Relaxed structures from a DFT study of interstitial N in HfSiO4 (I41/amd)

They can include metastable forms and reference structures, such as a clean host or a free molecule. Learned potentials proposed many of the starting structures, and made any amorphous part.

A periodic cell (Hf16NO64Si16, charge -1), relaxed in HSE06 with forces of up to 0.24 eV/Å left:
97
Lattice="6.5812 -6.5812 5.9708 6.5812 6.5812 5.9708 -6.5812 -6.5812 5.9708" pbc="T T T"
N 0.555 0.411 1.235
O 1.246 -1.752 2.688
O -1.194 -1.616 2.659
Si 0.022 -1.649 3.732
Hf 3.312 1.669 3.741
O 3.281 -2.813 4.111
O 3.293 -0.4 4.147
O -0.024 -2.849 4.824
O 0.055 -0.424 4.799
Hf -0.001 -4.931 5.216
Si 3.301 -1.624 5.211
O 4.407 -4.715 5.542
O 2.037 -4.918 5.647
O -4.446 -4.801 5.583
O 4.52 1.658 5.642
O -2.052 -4.946 5.652
O 2.099 1.657 5.672
O 2.093 -1.645 6.294
O 4.513 -1.624 6.292
Si -3.282 -4.905 6.706
Si 3.276 -4.893 6.693
Hf 0.013 -1.641 6.709
Hf 6.592 -1.647 6.711
Si 3.316 1.655 6.731
Hf 6.577 4.997 6.718
O 5.684 -6.156 6.87
O 0.007 -6.15 7.143
O 0.005 -3.718 7.14
O 6.595 0.436 7.131
O 6.587 2.864 7.118
O 6.559 -3.703 7.171
O -3.319 -6.124 7.784
O 3.24 -6.128 7.758
O -3.259 -3.7 7.79
O 3.305 -3.709 7.804
O 3.321 0.434 7.794
O 3.295 2.862 7.812
Hf -3.299 -8.217 8.195
Hf 3.307 -8.213 8.195
Si 0.017 -4.933 8.211
Hf 3.309 -1.632 8.21
Si 6.588 1.661 8.199
Si 6.666 -4.914 8.256
O -1.206 -8.226 8.634
O 1.224 -8.238 8.632
O 1.233 -1.666 8.603
O -1.197 -1.642 8.617
O 5.379 -1.627 8.626
O 7.807 -1.636 8.633
O 5.42 -4.969 9.306
O -1.198 -4.935 9.286
O 1.232 -4.928 9.286
O 5.375 1.657 9.279
O 7.799 1.66 9.278
O 7.833 -4.772 9.382
Si 0.009 -8.243 9.712
Hf 3.321 -4.927 9.685
Si 0.025 -1.661 9.686
Si 6.589 -1.634 9.707
Hf 3.289 1.668 9.709
Hf 9.879 1.683 9.693
O 3.337 -9.406 10.1
O 3.298 -6.991 10.107
O 3.333 -2.854 10.11
O 9.871 -2.84 10.098
O 3.283 -0.426 10.126
O 9.897 -0.413 10.14
O 0.065 -0.444 10.739
O 0.008 -9.445 10.799
O 0.015 -7.014 10.777
O 0.011 -2.87 10.756
O 6.56 -2.835 10.799
O 6.59 -0.417 10.775
Si 3.306 -8.205 11.186
Hf 0.022 -4.923 11.2
Hf 6.605 -4.92 11.214
Si 3.303 -1.647 11.195
Si 9.865 -1.648 11.194
Hf -0.005 -11.565 11.29
O 2.098 -4.926 11.602
O 4.521 -4.936 11.607
O 2.093 -8.216 12.265
O 4.517 -8.195 12.265
O 11.054 -1.767 12.273
O 2.103 -1.718 12.271
O 4.518 -1.617 12.272
O 8.644 -1.639 12.262
Si 3.308 -4.931 12.681
Hf 6.581 -1.64 12.698
O 6.599 -6.15 13.103
O 6.583 -3.724 13.118
O 3.291 -6.147 13.754
O 3.329 -3.72 13.758
Hf 3.304 -8.209 14.18
Si 6.591 -4.944 14.198
O 7.817 -4.946 15.246
O 5.369 -4.967 15.251

A periodic cell (Hf16NO64Si16, charge -2, net moment 1 μB), relaxed in HSE06 with forces of up to 0.13 eV/Å left:
97
Lattice="6.5812 -6.5812 5.9708 6.5812 6.5812 5.9708 -6.5812 -6.5812 5.9708" pbc="T T T"
O 1.127 -2.392 2.513
O -1.211 -1.61 2.651
N 1.079 -0.215 2.716
Si 0.156 -1.502 3.616
Hf 3.292 1.686 3.737
O 3.24 -2.809 4.145
O 3.34 -0.392 4.197
O 0.064 -2.765 4.787
O -0.036 -0.425 4.915
Hf 0.016 -4.854 5.178
Si 3.327 -1.625 5.241
O -2.055 -4.861 5.608
O 2.065 -4.907 5.64
O 4.457 -4.816 5.574
O 4.491 1.633 5.608
O -4.471 -4.986 5.65
O 2.081 1.658 5.685
O 4.538 -1.684 6.314
O 2.122 -1.611 6.325
Si -3.244 -4.891 6.711
Si 3.297 -4.911 6.698
Hf 0.004 -1.623 6.662
Si 3.314 1.653 6.721
Hf 6.546 4.879 6.707
Hf 6.609 -1.768 6.757
O 6.238 -6.169 6.907
O 6.428 2.737 7.014
O 0 -6.124 7.122
O 0.018 -3.706 7.11
O 6.596 0.347 7.147
O 6.715 -3.877 7.171
O -3.122 -6.069 7.804
O 3.305 -6.139 7.757
O -3.27 -3.668 7.772
O 3.323 -3.721 7.805
O 3.338 0.439 7.794
O 3.31 2.867 7.797
Hf 3.312 -8.213 8.207
Hf -3.534 -8.115 8.243
Si 6.739 -5.257 8.235
Si 0.029 -4.915 8.196
Hf 3.302 -1.64 8.214
Si 6.575 1.608 8.172
O -1.251 -8.228 8.635
O 1.199 -8.228 8.631
O -1.208 -1.662 8.602
O 1.236 -1.676 8.609
O 5.382 -1.695 8.63
O 7.808 -1.656 8.662
O 5.443 -5.059 9.287
O -1.173 -4.887 9.287
O 1.256 -4.94 9.259
O 7.795 1.598 9.252
O 5.376 1.667 9.27
O 7.828 -4.628 9.396
Si -0.033 -8.24 9.698
Hf 3.364 -4.932 9.689
Si 0.012 -1.665 9.67
Si 6.58 -1.634 9.726
Hf 3.301 1.662 9.703
Hf 9.87 1.705 9.671
O 3.274 -9.424 10.12
O 3.277 -6.998 10.111
O 3.291 -2.847 10.134
O 9.896 -2.822 10.113
O 3.313 -0.422 10.098
O 9.879 -0.394 10.124
O 0.013 -0.434 10.695
O 0.002 -9.45 10.797
O -0.005 -7.034 10.778
O 0.012 -2.867 10.761
O 6.512 -2.809 10.836
O 6.558 -0.39 10.765
Hf -0.021 -11.543 11.214
Si 3.289 -8.208 11.191
Hf 0.006 -4.979 11.173
Hf 6.597 -4.909 11.199
Si 3.282 -1.617 11.198
Si 9.847 -1.616 11.192
O 2.086 -4.919 11.61
O 4.509 -4.908 11.599
O 2.034 -1.557 12.236
O 2.078 -8.212 12.273
O 4.49 -8.208 12.271
O 11.056 -1.679 12.264
O 4.46 -1.594 12.292
O 8.633 -1.621 12.265
Si 3.302 -4.894 12.684
Hf 6.519 -1.617 12.716
O 6.594 -6.138 13.138
O 6.583 -3.706 13.117
O 3.309 -6.122 13.75
O 3.329 -3.688 13.756
Hf 3.304 -8.195 14.18
Si 6.593 -4.917 14.192
O 5.372 -4.916 15.255
O 7.821 -4.914 15.25

A periodic cell (Hf16NO64Si16, charge -3), relaxed in HSE06 with forces of up to 0.12 eV/Å left:
97
Lattice="6.5812 -6.5812 5.9708 6.5812 6.5812 5.9708 -6.5812 -6.5812 5.9708" pbc="T T T"
O -1.167 -1.641 2.661
O 1.253 -1.623 2.711
Hf 3.303 1.601 3.713
Si 0.016 -1.693 3.752
O 3.265 -2.857 4.127
O 3.317 -0.451 4.208
O -0.015 -2.91 4.82
O 0.003 -0.498 4.846
Si 3.294 -1.684 5.241
Hf -0.119 -4.984 5.267
O 4.405 -4.812 5.53
O -2.228 -5.114 5.685
O 2.007 -4.961 5.666
O 2.084 1.617 5.658
O 4.516 1.636 5.655
O 2.076 -1.706 6.311
O 4.5 -1.673 6.322
Si -3.665 -5.11 6.732
Si 3.276 -4.949 6.689
Hf -0.005 -1.67 6.725
Hf 6.584 -1.68 6.714
Si 3.299 1.621 6.721
Hf 6.687 5.275 6.771
N -5.283 -5.891 6.932
O 5.676 -6.106 7.125
O -0.051 -3.758 7.139
O 6.577 0.429 7.147
O 6.6 2.88 7.148
O -0.006 -6.186 7.181
O 6.535 -3.695 7.195
O 3.172 -6.155 7.787
O -3.433 -3.816 7.805
O 3.323 -3.743 7.79
O 3.304 0.393 7.778
O 3.293 2.842 7.785
O -3.026 -6.201 7.905
Si 6.694 -5.126 8.07
Hf -3.251 -8.227 8.226
Hf 3.356 -8.223 8.18
Si 0.006 -4.954 8.24
Hf 3.294 -1.661 8.223
Si 6.582 1.666 8.211
O -1.176 -8.279 8.631
O 1.252 -8.263 8.647
O -1.218 -1.683 8.631
O 1.204 -1.674 8.615
O 7.796 -1.645 8.623
O 5.362 -1.617 8.654
O 5.447 -4.974 9.31
O -1.175 -4.888 9.342
O 1.243 -4.915 9.284
O 5.365 1.632 9.306
O 7.781 1.623 9.3
O 7.789 -5.002 9.362
Si 0.028 -8.236 9.719
Hf 3.366 -4.953 9.679
Si 0 -1.663 9.71
Si 6.59 -1.657 9.706
Hf 9.862 1.626 9.694
Hf 3.273 1.685 9.723
O 3.463 -9.37 10.022
O 3.317 -6.996 10.134
O 3.338 -2.876 10.103
O 9.881 -2.885 10.106
O 3.222 -0.458 10.134
O 9.877 -0.467 10.114
O 0.001 -0.413 10.737
O -0.034 -9.429 10.803
O 0.014 -7.002 10.771
O 6.61 -2.865 10.78
O 0.043 -2.847 10.785
O 6.597 -0.454 10.796
Hf 6.593 -4.963 11.141
Si 3.315 -8.242 11.174
Hf 0.023 -4.88 11.236
Si 3.323 -1.679 11.2
Si 9.903 -1.677 11.191
Hf 0.074 -11.536 11.326
O 2.137 -10.995 11.352
O 4.518 -4.955 11.618
O 2.099 -4.947 11.604
O 2.084 -8.246 12.232
O 4.5 -8.284 12.284
O 2.15 -1.77 12.301
O 4.556 -1.682 12.251
O 8.675 -1.679 12.259
O 11.103 -1.702 12.267
Si 3.299 -4.973 12.69
Hf 6.611 -1.687 12.704
O 6.564 -6.193 13.091
O 6.591 -3.752 13.091
O 3.268 -6.213 13.735
O 3.304 -3.764 13.769
Hf 3.278 -8.318 14.16
Si 6.558 -4.974 14.169
O 5.319 -4.974 15.188
O 7.793 -4.995 15.196

A periodic cell (Hf16NO64Si16, charge +5), relaxed in DD-RSH-CAM with forces of up to 0.27 eV/Å left:
97
Lattice="6.5812 -6.5812 5.9708 6.5812 6.5812 5.9708 -6.5812 -6.5812 5.9708" pbc="T T T"
O 1.215 -1.685 2.602
O -1.177 -1.646 2.597
Si 0.015 -1.681 3.689
Hf 3.397 1.623 3.652
O 3.346 -2.855 4.136
O 3.279 -0.438 4.092
O -0.002 -2.874 4.781
O -0.014 -0.474 4.768
Hf 0.043 -4.923 5.242
Si 3.318 -1.633 5.172
O 2.019 1.663 5.471
O -4.486 -4.955 5.591
O -2.051 -4.985 5.61
O 4.456 1.654 5.581
O 4.64 -4.982 5.686
O 2.204 -4.82 5.74
O 2.087 -1.651 6.25
O 4.51 -1.561 6.269
Hf 6.647 -1.512 6.617
Si 3.202 1.703 6.597
Si -3.262 -4.974 6.668
Hf -0.032 -1.69 6.688
Hf 6.61 4.792 6.705
Si 3.451 -4.929 6.773
O 0.057 -6.13 7.144
O 0.008 -3.731 7.118
O 6.534 0.426 7.141
O 6.583 2.807 7.132
O 6.828 -5.998 7.158
O 6.72 -3.948 7.461
O -3.281 -6.178 7.746
O 3.213 0.496 7.688
O 3.258 2.854 7.719
O 3.274 -6.119 7.849
O -3.309 -3.783 7.775
N 7.077 -5.048 7.882
O 3.761 -3.647 7.864
Hf 3.143 -1.45 8.04
Hf -3.273 -8.269 8.199
Hf 3.321 -8.285 8.158
Si 0.027 -4.918 8.198
Si 6.592 1.622 8.237
O 7.781 -1.562 8.543
O 1.226 -8.271 8.648
O 5.355 -1.833 8.595
O 1.218 -1.698 8.627
O -1.184 -1.645 8.626
O -1.172 -8.241 8.651
O 7.643 -5.173 8.944
Si 4.946 -3.368 9.194
O -1.179 -4.952 9.272
O 1.208 -4.879 9.294
O 5.378 1.576 9.277
O 7.784 1.611 9.331
O 5.151 -4.935 9.436
Si 0.026 -8.26 9.723
Si 0.004 -1.66 9.709
Si 6.68 -1.589 9.661
Hf 3.32 1.625 9.659
Hf 9.877 1.633 9.742
Hf 3.118 -5.276 9.883
O 3.317 -0.513 10.036
O 3.346 -9.536 10.086
O 3.276 -7.197 10.137
O 3.618 -2.942 10.138
O 9.847 -2.861 10.08
O 9.874 -0.445 10.15
O 6.31 -3.053 10.297
O 0.062 -7.016 10.765
O -0.006 -2.877 10.776
O 0.037 -0.47 10.81
O 6.62 -0.532 10.818
O 0.009 -9.433 10.851
Hf 0.039 -11.558 10.987
Si 3.31 -8.398 11.212
Hf 6.465 -5.084 11.236
Hf -0.056 -4.922 11.194
Si 9.875 -1.668 11.188
Si 3.378 -1.643 11.189
O 4.426 -5.089 11.709
O 2.02 -5.022 11.676
O 2.129 -1.744 12.19
O 8.647 -1.706 12.247
O 2.089 -8.333 12.254
O 4.501 -8.305 12.284
O 11.089 -1.664 12.261
O 4.564 -1.643 12.27
Si 3.228 -4.996 12.771
Hf 6.608 -1.587 12.809
O 6.556 -3.743 12.982
O 6.587 -6.168 13.073
O 3.232 -6.19 13.832
O 3.257 -3.766 13.793
Si 6.573 -4.921 14.097
Hf 3.335 -8.245 14.201
O 5.393 -4.929 15.203
O 7.784 -4.926 15.172

A periodic cell (Hf16NO64Si16, charge +4, net moment 1 μB), relaxed in DD-RSH-CAM with forces of up to 0.23 eV/Å left:
97
Lattice="6.5812 -6.5812 5.9708 6.5812 6.5812 5.9708 -6.5812 -6.5812 5.9708" pbc="T T T"
O -1.228 -1.62 2.622
O 1.169 -1.595 2.666
Si -0.05 -1.593 3.718
Hf 3.287 1.568 3.835
O 3.234 -2.874 4.18
O 3.263 -0.479 4.202
O -0.041 -2.812 4.771
O -0.033 -0.415 4.814
Hf 0.076 -4.834 5.065
Si 3.262 -1.68 5.277
O -2.02 -5.149 5.545
O 2.042 -4.97 5.648
O 4.426 -4.904 5.623
O 2.088 1.647 5.632
O 4.492 1.638 5.629
O -4.497 -4.847 5.962
O 2.058 -1.667 6.327
O 4.475 -1.68 6.328
Si -1.993 -6.227 6.705
Si 3.239 -4.934 6.728
Hf -0.015 -1.62 6.724
Hf 6.541 -1.594 6.703
Si 3.293 1.649 6.703
Hf 6.559 4.954 6.682
O 6.551 -6.104 7.085
O -0.003 -3.754 7.057
O 6.599 -3.709 7.139
O 6.613 0.468 7.08
O 6.609 2.884 7.08
O -0.409 -6.15 7.222
O -3.518 -3.724 7.489
O 3.276 -6.152 7.771
O 3.265 -3.74 7.81
O 3.306 0.449 7.776
O 3.294 2.853 7.777
O -3.063 -6.202 7.872
Si 6.619 1.68 8.132
Hf 3.308 -8.211 8.187
Si 6.576 -4.938 8.207
Si -0.057 -4.825 8.235
Hf 3.269 -1.655 8.206
Hf -3.388 -8.296 8.342
O -1.23 -8.306 8.572
O 1.191 -8.211 8.593
O 1.184 -1.664 8.613
O -1.229 -1.635 8.615
O 5.365 -1.571 8.65
O 7.786 -1.617 8.607
O 1.174 -4.973 9.232
O 7.834 -4.954 9.227
O 5.418 1.681 9.207
O 7.815 1.705 9.226
O 5.389 -4.933 9.288
O -1.27 -4.762 9.275
Hf 3.37 1.653 9.57
Si -0.037 -8.234 9.674
Hf 3.301 -4.939 9.689
Si -0.014 -1.628 9.688
Si 6.59 -1.602 9.705
Hf 9.869 1.653 9.688
O 9.855 -2.861 10.003
O 3.307 -7.03 10.082
O 3.33 -2.813 10.147
O 3.126 -0.37 10.101
O 9.877 -0.427 10.105
O 3.291 -9.48 10.167
O -0.077 -7.006 10.726
O -0.012 -9.429 10.773
O 0.023 -2.826 10.764
O 6.572 -2.831 10.784
O -0.007 -0.413 10.76
O 6.659 -0.409 10.808
Si 9.895 -1.687 11.131
Si 3.184 -1.581 11.143
Hf -0.184 -11.509 11.169
Si 3.293 -8.209 11.173
Hf 0.014 -4.91 11.173
Hf 6.573 -4.95 11.187
O 2.099 -4.908 11.567
O 4.512 -4.916 11.604
O 2.067 -8.174 12.239
O 8.702 -1.685 12.237
O 11.083 -1.674 12.218
O 4.509 -1.229 12.157
O 4.46 -8.213 12.295
O 2.111 -1.632 12.32
N 2.268 -10.495 12.623
Si 3.294 -4.878 12.648
Hf 6.727 -1.787 12.674
O 6.612 -6.144 13.129
O 6.627 -3.762 13.109
O 3.328 -3.679 13.727
O 3.272 -6.062 13.757
Hf 3.279 -8.035 14.171
Si 6.628 -4.956 14.215
O 5.368 -4.935 15.243
O 7.802 -4.917 15.341

A periodic cell (Hf16NO64Si16, charge +3), relaxed in DD-RSH-CAM with forces of up to 0.12 eV/Å left:
97
Lattice="6.5812 -6.5812 5.9708 6.5812 6.5812 5.9708 -6.5812 -6.5812 5.9708" pbc="T T T"
N 0.501 0.496 2.532
O -1.164 -1.642 2.613
O 1.251 -1.795 2.667
Si 0.024 -1.629 3.719
Hf 3.39 1.612 3.689
O 3.29 -0.46 4.128
O 3.383 -2.881 4.192
O -0.019 -2.841 4.802
O -0.005 -0.446 4.84
Hf -0.013 -4.918 5.209
Si 3.328 -1.648 5.231
O 2.067 1.625 5.546
O 4.561 -5.123 5.641
O -4.498 -4.899 5.625
O -2.089 -4.944 5.623
O 4.485 1.635 5.61
O 2.114 -4.902 5.663
O 2.103 -1.673 6.311
O 4.517 -1.546 6.333
Hf 6.672 -1.568 6.557
Si -3.292 -4.953 6.703
Si 3.34 -5.045 6.665
Hf -0.024 -1.657 6.7
Si 3.25 1.669 6.658
Hf 6.601 4.802 6.711
O 6.319 -3.641 7.034
O 0.017 -6.136 7.098
O 0.006 -3.724 7.124
O 6.534 0.403 7.142
O 6.58 2.79 7.11
O 6.962 -6.155 7.283
O 3.683 -3.705 7.66
O 3.269 2.857 7.743
O -3.27 -6.173 7.767
O 3.275 -6.11 7.848
O -3.277 -3.767 7.803
O 3.246 0.477 7.765
Hf -3.262 -8.273 8.197
Hf 3.317 -8.247 8.175
Si 0.018 -4.938 8.176
Si 5.255 -3.619 8.197
Hf 3.133 -1.496 8.196
Si 6.578 1.609 8.219
O 7.751 -1.646 8.55
O -1.179 -8.209 8.578
O 1.236 -8.21 8.581
O 1.164 -1.609 8.631
O 5.348 -2.047 8.729
O -1.221 -1.624 8.652
O 7.714 -5.14 8.967
O -1.178 -4.958 9.273
O 1.218 -4.896 9.26
O 5.364 1.629 9.272
O 7.778 1.621 9.296
O 5.251 -4.683 9.362
Si 0.03 -8.205 9.633
Si 6.684 -1.702 9.731
Si -0.031 -1.609 9.734
Hf 9.871 1.619 9.701
Hf 3.3 1.666 9.697
Hf 3.193 -5.033 9.844
O 3.333 -9.447 10.08
O 3.328 -7.056 10.135
O 3.192 -2.876 10.059
O 9.859 -2.883 10.106
O 3.302 -0.459 10.088
O 9.847 -0.471 10.107
O 0.036 -9.403 10.711
O 0.047 -6.998 10.718
O 6.543 -0.472 10.729
O -0.008 -2.854 10.771
O 6.746 -2.915 10.767
O 0.021 -0.429 10.848
Hf 0.029 -11.468 11.126
Si 3.336 -8.277 11.184
Hf -0.027 -4.925 11.182
Si 3.285 -1.689 11.163
Si 9.883 -1.671 11.182
Hf 6.537 -4.959 11.268
O 2.052 -4.991 11.654
O 4.46 -4.981 11.658
O 2.113 -8.271 12.23
O 4.513 -1.725 12.21
O 4.505 -8.264 12.287
O 2.097 -1.682 12.262
O 11.096 -1.654 12.255
O 8.686 -1.628 12.261
Si 3.263 -4.975 12.736
Hf 6.599 -1.642 12.671
O 6.58 -6.14 13.107
O 6.574 -3.744 13.09
O 3.268 -6.179 13.79
O 3.282 -3.769 13.792
Hf 3.305 -8.256 14.191
Si 6.58 -4.935 14.178
O 7.787 -4.932 15.248
O 5.389 -4.932 15.263

A periodic cell (Hf16NO64Si16, charge +2, net moment 1 μB), relaxed in DD-RSH-CAM with forces of up to 0.20 eV/Å left:
97
Lattice="6.5812 -6.5812 5.9708 6.5812 6.5812 5.9708 -6.5812 -6.5812 5.9708" pbc="T T T"
O 0.361 0.36 1.307
O 1.273 -1.901 2.646
O -1.166 -1.642 2.609
N 0.473 0.379 2.629
Si 0.061 -1.54 3.675
Hf 3.292 1.596 3.682
O 3.27 -0.479 4.124
O 3.402 -2.895 4.197
O -0.004 -2.794 4.78
O -0.012 -0.442 4.886
Hf -0.011 -4.873 5.195
Si 3.333 -1.66 5.228
O 4.552 -5.13 5.64
O -4.492 -4.906 5.619
O -2.09 -4.934 5.626
O 2.067 1.636 5.583
O 4.474 1.624 5.605
O 2.111 -4.893 5.663
O 2.113 -1.682 6.313
O 4.522 -1.542 6.327
Hf 6.671 -1.562 6.555
Si -3.297 -4.961 6.706
Si 3.336 -5.041 6.666
Hf -0.025 -1.646 6.68
Si 3.262 1.67 6.67
Hf 6.622 4.856 6.712
O 6.34 -3.64 7.038
O 0.011 -6.131 7.094
O -0.005 -3.719 7.115
O 6.527 0.408 7.148
O 6.565 2.796 7.088
O 3.699 -3.702 7.651
O -3.271 -6.185 7.759
O -3.312 -3.77 7.798
O 3.261 0.475 7.774
O 3.281 2.859 7.751
O 3.261 -6.104 7.851
Hf -3.271 -8.279 8.186
Hf 3.333 -8.243 8.174
Si -0.011 -4.935 8.174
Si 5.279 -3.634 8.201
Hf 3.143 -1.504 8.192
Si 6.579 1.632 8.208
O 7.754 -1.63 8.545
O -1.179 -8.214 8.58
O 1.242 -8.21 8.587
O -1.224 -1.625 8.649
O 1.17 -1.611 8.622
O 5.358 -2.046 8.719
O 7.701 -5.171 9.154
O -1.21 -4.955 9.262
O 1.199 -4.888 9.254
O 7.784 1.634 9.284
O 5.369 1.652 9.271
O 5.226 -4.668 9.382
Si 0.031 -8.216 9.636
Si 6.687 -1.679 9.728
Si -0.027 -1.613 9.72
Hf 9.884 1.618 9.694
Hf 3.298 1.669 9.7
Hf 3.182 -5.03 9.847
O 3.194 -2.872 10.044
O 3.33 -9.445 10.08
O 3.332 -7.055 10.134
O 9.844 -2.882 10.104
O 3.315 -0.46 10.084
O 9.845 -0.471 10.104
O 0.037 -9.412 10.719
O 0.045 -7 10.716
O 6.545 -0.444 10.716
O 6.748 -2.883 10.772
O -0.005 -2.849 10.759
O 0.029 -0.428 10.826
Hf 0.035 -11.5 11.177
Si 3.337 -8.276 11.182
Hf 6.561 -4.951 11.219
Hf -0.052 -4.911 11.171
Si 3.299 -1.692 11.154
Si 9.882 -1.671 11.179
O 4.46 -4.986 11.649
O 2.048 -4.99 11.652
O 2.111 -8.265 12.224
O 2.117 -1.703 12.247
O 4.527 -1.724 12.199
O 11.096 -1.652 12.248
O 4.498 -8.272 12.291
O 8.69 -1.621 12.263
Si 3.269 -4.981 12.728
Hf 6.603 -1.638 12.672
O 6.587 -6.136 13.111
O 6.581 -3.734 13.093
O 3.267 -6.186 13.783
O 3.306 -3.777 13.787
Hf 3.303 -8.263 14.188
Si 6.584 -4.929 14.179
O 5.394 -4.94 15.268
O 7.793 -4.931 15.253

A periodic cell (Hf16NO64Si16, net moment 1 μB), relaxed in DD-RSH-CAM with forces of up to 0.20 eV/Å left:
97
Lattice="6.5812 -6.5812 5.9708 6.5812 6.5812 5.9708 -6.5812 -6.5812 5.9708" pbc="T T T"
N 0.422 0.327 1.531
O 1.252 -1.808 2.707
O -1.181 -1.655 2.653
Si 0.025 -1.659 3.731
Hf 3.336 1.666 3.76
O 3.313 -2.829 4.132
O 3.296 -0.419 4.153
O -0.028 -2.839 4.833
O 0.051 -0.421 4.775
Hf -0.017 -4.92 5.228
Si 3.307 -1.633 5.215
O 4.427 -4.817 5.547
O -4.533 -4.94 5.641
O -2.114 -4.94 5.642
O 2.053 -4.918 5.642
O 2.111 1.648 5.684
O 4.521 1.653 5.652
O 2.104 -1.647 6.29
O 4.514 -1.633 6.291
Si -3.322 -4.931 6.717
Si 3.281 -4.912 6.691
Hf 0.014 -1.639 6.703
Hf 6.595 -1.621 6.709
Si 3.321 1.649 6.736
Hf 6.595 4.908 6.706
O 5.842 -6.224 6.853
O -0.003 -6.125 7.131
O -0.004 -3.719 7.137
O 6.597 -3.737 7.11
O 6.592 0.439 7.14
O 6.579 2.837 7.114
O -3.32 -6.123 7.81
O 3.294 -6.128 7.76
O -3.287 -3.715 7.777
O 3.314 -3.725 7.786
O 3.319 0.44 7.804
O 3.302 2.848 7.815
Hf -3.291 -8.228 8.206
Hf 3.309 -8.228 8.194
Si 0.018 -4.923 8.206
Hf 3.306 -1.64 8.204
Si 6.575 1.65 8.209
Si 6.696 -4.762 8.329
O -1.195 -8.204 8.621
O 1.22 -8.209 8.62
O 1.226 -1.661 8.598
O -1.183 -1.632 8.615
O 5.394 -1.644 8.621
O 7.795 -1.641 8.629
O -1.179 -4.924 9.289
O 1.229 -4.929 9.274
O 5.433 -4.877 9.306
O 5.372 1.658 9.284
O 7.777 1.662 9.282
O 7.855 -4.69 9.417
Si 0.012 -8.203 9.688
Hf 3.313 -4.927 9.689
Si 0.031 -1.64 9.682
Si 6.59 -1.621 9.707
Hf 3.291 1.649 9.71
Hf 9.845 1.668 9.682
O 3.296 -9.422 10.124
O 3.313 -7.01 10.101
O 3.317 -2.85 10.111
O 9.894 -2.834 10.099
O 3.289 -0.443 10.118
O 9.89 -0.426 10.129
O 0.077 -0.422 10.725
O 0.002 -9.412 10.759
O 0.017 -7.006 10.773
O 0.024 -2.845 10.758
O 6.564 -2.808 10.802
O 6.583 -0.409 10.769
Hf -0.053 -11.477 11.102
Si 3.302 -8.21 11.187
Hf 0.023 -4.925 11.19
Hf 6.609 -4.907 11.232
Si 3.302 -1.649 11.192
Si 9.874 -1.647 11.189
O 2.102 -4.932 11.6
O 4.512 -4.94 11.608
O 2.093 -8.21 12.26
O 4.505 -8.199 12.264
O 2.105 -1.686 12.269
O 11.061 -1.743 12.265
O 4.505 -1.621 12.268
O 8.663 -1.635 12.258
Si 3.305 -4.936 12.678
Hf 6.583 -1.622 12.685
O 6.599 -6.133 13.098
O 6.586 -3.717 13.1
O 3.287 -6.137 13.757
O 3.313 -3.733 13.753
Hf 3.31 -8.216 14.178
Si 6.591 -4.926 14.162
O 5.381 -4.925 15.229
O 7.787 -4.908 15.24

A periodic cell (Hf16NO64Si16, charge -1), relaxed in DD-RSH-CAM with forces of up to 0.28 eV/Å left:
97
Lattice="6.5812 -6.5812 5.9708 6.5812 6.5812 5.9708 -6.5812 -6.5812 5.9708" pbc="T T T"
N 0.527 0.414 1.246
O 1.241 -1.744 2.695
O -1.184 -1.618 2.663
Si 0.023 -1.649 3.735
Hf 3.315 1.67 3.745
O 3.284 -2.806 4.117
O 3.296 -0.408 4.151
O -0.02 -2.842 4.823
O 0.05 -0.431 4.799
Hf -0.002 -4.93 5.216
Si 3.302 -1.624 5.213
O 4.391 -4.734 5.543
O 2.04 -4.917 5.649
O -4.435 -4.818 5.585
O 4.513 1.659 5.647
O -2.059 -4.942 5.653
O 2.108 1.657 5.675
O 2.1 -1.642 6.29
O 4.505 -1.624 6.291
Si -3.28 -4.908 6.707
Si 3.271 -4.895 6.693
Hf 0.015 -1.643 6.709
Hf 6.591 -1.644 6.708
Si 3.316 1.655 6.732
Hf 6.574 5.003 6.716
O 5.691 -6.168 6.85
O 0.005 -6.142 7.145
O 0.004 -3.727 7.141
O 6.596 0.446 7.134
O 6.588 2.857 7.12
O 6.558 -3.709 7.171
O -3.31 -6.116 7.785
O 3.242 -6.118 7.759
O -3.262 -3.709 7.787
O 3.301 -3.717 7.8
O 3.32 0.442 7.794
O 3.297 2.854 7.81
Hf -3.297 -8.22 8.198
Hf 3.306 -8.213 8.195
Si 0.016 -4.933 8.212
Hf 3.308 -1.632 8.206
Si 6.589 1.663 8.201
Si 6.675 -4.902 8.262
O -1.196 -8.227 8.637
O 1.215 -8.235 8.636
O 1.227 -1.667 8.603
O -1.188 -1.645 8.616
O 5.386 -1.627 8.628
O 7.798 -1.636 8.633
O 5.432 -4.963 9.301
O -1.189 -4.934 9.286
O 1.224 -4.93 9.283
O 5.383 1.658 9.277
O 7.792 1.66 9.277
O 7.832 -4.776 9.386
Si 0.009 -8.241 9.716
Hf 3.32 -4.929 9.683
Si 0.026 -1.663 9.682
Si 6.589 -1.632 9.705
Hf 3.287 1.668 9.708
Hf 9.883 1.683 9.693
O 3.331 -9.399 10.104
O 3.301 -6.999 10.11
O 3.33 -2.846 10.112
O 9.871 -2.833 10.101
O 3.289 -0.436 10.124
O 9.889 -0.424 10.136
O 0.068 -0.456 10.732
O 0.007 -9.437 10.799
O 0.014 -7.019 10.776
O 0.014 -2.864 10.752
O 6.564 -2.825 10.795
O 6.589 -0.424 10.772
Si 3.306 -8.205 11.186
Hf 0.021 -4.92 11.201
Hf 6.607 -4.917 11.216
Si 3.305 -1.647 11.195
Si 9.862 -1.648 11.193
Hf -0.009 -11.574 11.293
O 2.108 -4.926 11.604
O 4.513 -4.933 11.608
O 2.101 -8.215 12.263
O 4.509 -8.198 12.262
O 11.041 -1.757 12.272
O 2.115 -1.707 12.27
O 4.511 -1.621 12.269
O 8.65 -1.638 12.261
Si 3.309 -4.931 12.681
Hf 6.581 -1.641 12.7
O 6.599 -6.143 13.103
O 6.586 -3.731 13.117
O 3.293 -6.14 13.751
O 3.324 -3.728 13.755
Hf 3.304 -8.21 14.18
Si 6.592 -4.944 14.194
O 5.378 -4.962 15.246
O 7.808 -4.944 15.243
